crystal  symmetry  case  theory  calculated least direct gap [eV]  expt.
Pb3BiV3O12  Cc, No. 9  -  DFT (r2SCAN)  2.93  -
Tl2Hg3Te4  C2/c, No. 15  on the r2SCAN+rVV10 structure  r2SCANh  1.43  optical gap 0.9 eV (at an unstated temperature)
antifluorite Na2S  Fm-3m, No. 225  -  hybrid DFT (HSE06)  3.51  -
Rb4Ge(P2Se6)2  Pca21, No. 29  -  revPBE+D3  1.28  -